With DD-PBE0, we obtain for KSc2NbO6 (R3) an onset of the high-absorption region (α ≥ 10/μm) of 5.760 eV, a reflectivity R(λ = 589 nm) of 11.21 %, an index of refraction n for 589 nm light of 2.007, an extinction coefficient at 589 nm of 0.000, an index of refraction n for 193 nm light of 2.590 and an extinction coefficient at 193 nm of 0.476.
With LDA, we obtain for SnTiBr₆ (No. 225) a modulus of rigidity (Hill average) of 8.68 GPa, a Young's modulus (Voigt–Reuss–Hill average) of 23.84 GPa, a stiffness matrix element C11 of 78.93 GPa, a stiffness matrix element C12 of 7.80 GPa and a stiffness matrix element C44 of 1.41 GPa.
Calculations on Ba2LuRuO6 (Fm-3m) with PBEsol+SOC yield a largest atomic spin magnetic moment of 1.824 μ_B and a largest magnitude of the atomic orbital moment μ_L of 0.044 μ_B. When Ba2LuRuO6 (Fm-3m) is measured, the ordered moment is 2.06 μB (for Ru, by neutron diffraction).
With r²SCAN+D3(BJ), we obtain for C₄H₅BrN₂O (No. 2) (P = 2 GPa) a first-shell H bond distance (max.) of 1.091 angstrom and a relative volume change of -11.38 %.
Calculations on Zr3NbTi2Ge4 (Amm2) (-1.6% biaxial strain in the (100) plane) with PBEsol+SOC yield an electronic density of states near the Fermi level (within about 0.2 eV) of 0.871 states/eV per atom.
Calculations on Ge₂Si₂C (No. 44) with GGA-PBEsol yield a heat of formation of 0.4 eV atom⁻¹.
Calculations on alpha-MnMoO4-type CrVO4 (C2/m) (at 1.5 GPa) with EV93 yield a magnetic moment per atom of 0.5 μB/atom.
With r²SCAN, we obtain for Ba₂SrMgTe₄ (No. 10) a theoretical direct band gap of 1.917 eV.
Calculations on GaAl₄N₂P₃ (No. 160) with HSE06 yield a theoretical direct band gap of 0.455 eV.
With r²SCAN0, we obtain for ordered In₀.₇₅Al₀.₂₅As₀.₅Sb₀.₅ (No. 156) a theoretical band gap of 0.8 eV.
With HISS, we obtain for Pd2Cd (C2/m) (on the lattice of Pd2In) an electronic density of states near the Fermi level (within about 0.2 eV) of 0.213 states/eV per atom.
With WC, we obtain for ordered NaIn₀.₅Al₀.₅Te₂ (No. 82) a mean atomic volume of 35 Å^3/atom.
With HSE06, we obtain for Ba₂MnTeO₆ (No. 123) a magnetic moment per atom of 0.4 μB/atom.
Calculations on Hf₄MgC₂As (No. 187) with r²SCAN yield a heat of formation of -0.9 eV atom⁻¹.
With HSE06, we obtain for InNbP₂O₈ (No. 12) an onset of the high-absorption region (α ≥ 10/μm) of 4.840 eV, a reflectivity R(λ = 589 nm) of 8.254 %, an index of refraction n for 589 nm light of 1.806, an extinction coefficient at 589 nm of 0.000, an index of refraction n for 193 nm light of 1.901 and an extinction coefficient at 193 nm of 1.147.
With r²SCAN, we obtain for Ta₆FeAlGa (No. 174) ([0001] axis strained uniaxially by -0.5%) an a-axis lattice constant of 7.269 angstrom, a cell length c of 3.252 angstrom, a mass density of 13.82 g/cm^3, a mean nearest-neighbor separation of 2.612 angstrom, a smallest first-neighbour distance of iron of 2.455 angstrom and a first-shell Fe bond distance (max.) of 2.455 angstrom.